First-principles data

Formula, Symmetry, Case, expt., Method, WF [eV]
rock-salt indium monoselenide, #225, "(110) surface plane, 6.3 Å film", "InSe (R3m): work function = 4.5 eV ((001) face, XPS secondary-electron cutoff)", GGA-PBE, 4.5